First-principles data

crystal & symmetry & case & experiment & theory & remark & result \\
\hline
orthorhombic NaKTe & Pnma & (001) surface, 9.4 Å film & - & DFT-PBE & - & electron affinity χ 1.69 eV \\
hexagonal MoMnN$_{2}$ & P6$_{3}$/mmc & (11-20) surface, 4.2 Å film & - & DFT (LDA) & doubtful & highest spin magnetic moment among all atomic sites 0.383 μB \\
tetragonal NiLaSi & I4$_{1}$md & (110) surface, 5.9 Å film & bulk NiLaSi (I41md): band gap 0 eV (a metal, no gap) & DFT-PBE & - & calculated VBM–CBM gap 0.00 eV \\
tetragonal SiC & I4/mmm & N$_{C}$ center, under +2% of biaxial strain in the (001) plane, 1 in 16 & - & DFT-PBEsol & - & substitution energy -1.97 eV \\
monoclinic In$_{3}$AgNa$_{2}$S$_{6}$ & C2/m & - & - & DFT-PBEsol & - & shortest nearest-neighbor distance 2.605 angstrom \\
tetragonal TiHf$_{2}$C$_{3}$ & I4/mmm & - & - & BLYP & - & density of states within about 0.4 eV of the Fermi energy 0.144 states/eV per atom \\
rhombohedral FeGaO$_{3}$ & R32 & - & FeGaO3 (Pna21): band gap 2.7 eV (approximate value, photocatalyst powder) & DFT-PBE & not the ground state & calculated largest energy gap near the Fermi level 0.276 eV \\
orthorhombic Ti$_{2}$ZrN$_{3}$ & Immm & (010) surface, 8.8 Å film & - & DFT (r2SCAN) & - & density of states within about 0.2 eV of the Fermi energy 0.459 states/eV per atom \\
monoclinic ZnCd$_{2}$S$_{3}$ & C2 & (100) surface, 12.0 Å film & - & DFT-PBEsol & - & ionization potential 6.02 eV \\
rhombohedral Cu$_{3}$InO$_{2}$ & R-3m & - & - & DFT-PBE & - & unit-cell parameter a 5.898 angstrom; cell parameter along the c axis 9.808 angstrom; ρ$_{calc}$ 5.690 g/cm^3; nearest-neighbor distance averaged over all atoms 1.968 angstrom; shortest nearest-neighbor distance 1.855 angstrom \\
orthorhombic NbTaCN & Pmm2 & P$_{N}$ center (next to 2 Nb and 4 Ta), 12.5% P & - & DFT (r2SCAN) & - & density of states within about 0.4 eV of the Fermi energy 0.319 states/eV per atom \\
Fe4RhCo3 & P4/mmm & neutral Co vacancy (site 3 of 3), 32-atom cell, from the pure elements & - & PET-OMat-S (machine-learned potential) & - & E$_{f}$ 1.79 eV \\
orthorhombic MnP & Pnma & (100) surface, 7.8 Å film & - & DFT-PBE & - & nearest-neighbor distance averaged over all atoms 2.292 angstrom; film thickness t from the outermost nuclear positions 7.230 angstrom; shortest nearest-neighbor distance 2.282 angstrom \\
orthorhombic AlGaAsP & I2$_{1}$2$_{1}$2$_{1}$ & - & - & GFN1-xTB (tight binding) & - & mixing energy relative to GaAlP$_{2}$ and GaAlAs$_{2}$ in the P-4m2 structure -26.94 meV per atom \\
tetragonal Bi$_{2}$O$_{2}$Te & I4/mmm & (101) surface, 7.7 Å film & - & DFT-PBEsol & - & ionization potential 4.23 eV \\
trigonal Sn$_{2}$CuAu & P-3m1 & - & a = 4.26, c = 5.269 Å (single crystal, X-ray diffraction) & DFT-PBEsol & - & unit-cell parameter a 4.226 angstrom; cell parameter along the c axis 5.251 angstrom; ρ$_{calc}$ 10.18 g/cm^3; nearest-neighbor distance averaged over all atoms 2.671 angstrom; shortest nearest-neighbor distance 2.625 angstrom \\
monoclinic Zn$_{5}$CdSe$_{5}$Te & Cm & neutral Se$_{i}$ center, 36-atom cell, from the pure elements & - & SevenNet-0 (machine-learned potential) & - & E$_{f}$ 1.47 eV \\
monoclinic AlGa$_{3}$S$_{6}$ & Cm & neutral V$_{Ga}$ center (site 3 of 3), 30-atom cell & - & HSE03 & - & calculated largest energy gap near the Fermi level 1.117 eV; calculated E$_{LUMO}$ − E$_{HOMO}$ 0.410 eV; net spin magnetic moment per cell 1 μB; highest spin magnetic moment among all atomic sites 0.307 μB \\
orthorhombic NbTaV$_{2}$O$_{8}$ & C222 & - & - & DFT (r2SCAN) & - & highest spin magnetic moment among all atomic sites 1.815 μB \\
GaAs & - & Pb$_{Ga}$ center, 1 in 16 & - & PBE+D3(BJ) & doubtful: it includes the strain energy of another functional's geometry & substitution energy 1.81 eV \\
monoclinic SnTiS$_{2}$Se$_{2}$ & P2/m & - & - & PBE+D3(BJ) & - & unit-cell parameter a 5.699 angstrom; cell parameter along the b axis 3.574 angstrom; cell parameter along the c axis 6.460 angstrom; ρ$_{calc}$ 4.907 g/cm^3; nearest-neighbor distance averaged over all atoms 2.526 angstrom; β angle of the conventional unit cell 91.72 degrees \\
PdAs2 & Pa-3 & Sn substituting for As, 1 in 16 & - & DFT-PBE & - & unit-cell parameter a 6.112 angstrom; average of the 4 shortest interatomic distances from the doping site 2.639 angstrom; change in average atomic volume 1.785 % \\
tetragonal Zr$_{2}$CN & P4/mmm & - & - & DFT (r2SCAN) & - & density of states within about 0.4 eV of the Fermi energy 0.229 states/eV per atom \\
tetragonal Al$_{2}$NiNb & I-4m2 & - & - & MACE-MPA-0 (machine-learned potential) & - & formation energy per atom -0.30 eV atom⁻¹ \\
cubic Cs$_{2}$O & Fm-3m & - & Cs2O (R-3m): density 4.65 g/cm³ & DFT-PBEsol & - & unit-cell parameter a 7.082 angstrom; ρ$_{calc}$ 5.270 g/cm^3; nearest-neighbor distance averaged over all atoms 3.067 angstrom; average distance from Cs to its 4 nearest neighbors 3.067 angstrom \\
cubic Ni$_{4}$Lu$_{3}$YSb$_{4}$ & P-43m & - & - & DFT (r2SCAN) & - & ρ$_{calc}$ 9.076 g/cm^3; nearest-neighbor distance averaged over all atoms 2.699 angstrom; unit-cell parameter a 6.252 angstrom; average distance from Lu to its 4 nearest neighbors 2.699 angstrom; average distance from Y to its 4 nearest neighbors 2.731 angstrom \\
trigonal Al$_{2}$PAs & P3m1 & - & - & vdW-DF-C09 & - & calculated VBM–CBM gap 1.71 eV \\
monoclinic Sn$_{2}$Ni$_{3}$Sb$_{2}$ & C2/m & - & - & PW91 & - & mean atomic volume 19.0 Å³ per atom \\
rhombohedral SnAgSe$_{2}$ & R-3m & In$_{Sn}$ center, 1 in 7 & - & DFT-PBEsol & - & substitution energy -0.14 eV \\
diamond-cubic Ge & Fd-3m & (111) surface, 10.0 Å film, hydrogen-capped & - & DFT-PBE & - & ionization potential 4.51 eV \\
trigonal Ru$_{2}$CaBa$_{3}$O$_{9}$ & P-3m1 & neutral V$_{Ru}$ center, 30-atom cell & - & DFT-PBEsol & - & density of states within about 0.4 eV of the Fermi energy 0.629 states/eV per atom \\
monoclinic Sc$_{2}$Ge$_{2}$Sb$_{2}$Te$_{3}$Se$_{5}$ & Pm & - & - & DFT (r2SCAN) & doubtful: it includes the strain energy of another functional's geometry & formation energy per atom -0.71 eV atom⁻¹ \\